Simulation summary

tetragonal InAuCs2Br6 (I4/mmm, #139) was studied in AM05, where its calculated band gap equals 0.96 eV.
Within GGA-PBE, cubic Ga3YN4 (Pm-3m, #221) is found to have a calculated band gap of 0.00 eV.
tetragonal RuHfPb2O6 (P4/mmm, #123) (under 5 GPa) was studied in LAK, where its calculated band gap equals 0.00 eV.
Within HSE06@PBE, rhombohedral GaS (R3m, #160) is found to have a calculated band gap of 2.21 eV. As measured, GaS (3-layer polytype, R3m) has a band gap of 2.53 eV (nanostructure, optical).
Within HSE, trigonal SnGeSSe3 (P3m1, #156) (uniaxially strained by +1% along [1-100]) is found to have a calculated band gap of 0.61 eV.
CsKPtF6 (F-43m) (+3% uniaxial strain along [111], other dimensions held) was studied in PW91, where its calculated band gap equals 2.77 eV.
Within HSE06+SOC, hexagonal GaN (P63/mmc, #194) is found to have a calculated band gap of 2.33 eV. Experiment gives GaN (P63mc) a band gap of 3.39 eV (bulk).
Within GGA-PBEsol, T′-phase CuLa2O4 (uniaxially strained by +3.6% along [110]) is found to have a calculated band gap of 0.00 eV.
Within HSE, trigonal HgCdSnSe3 (P3m1, #156) is found to have a calculated band gap of 0.96 eV.
trigonal AlInSb2 (P3m1, #156) (+3.6% [11-20]/[0001] shear strain) was studied in GW (G0W0 from LDA), where its calculated band gap equals 0.80 eV.
cubic InN (F-43m, #216) was studied in HSE, where its calculated band gap equals 0.40 eV. In the lab, it shows a band gap of 0.61 eV (zincblende, direct).
B1 MgTe was studied in GGA-PBE, where its calculated band gap equals 0.42 eV. In the lab, MgTe (phase not stated) shows a band gap of 3.49 eV.
Within GGA-PBE, tetragonal ZrTiO4 (P-4m2, #115) is found to have a calculated band gap of 2.42 eV. Experiment gives ZrTiO4 (alloy, Pbcn) a band gap of 3.65 eV (diffuse reflectance at room temperature).
Within GGA-PBEsol, PdNi (Imma) is found to have a calculated band gap of 0.00 eV.
trigonal NiGeS2 (P-3m1, #164) was studied in RPBE, where its calculated band gap equals 0.00 eV.
Within r²SCAN, orthorhombic TaPt2Si (Pmc21, #26) (uniaxially strained by -0.75% along [001]) is found to have a calculated band gap of 0.00 eV.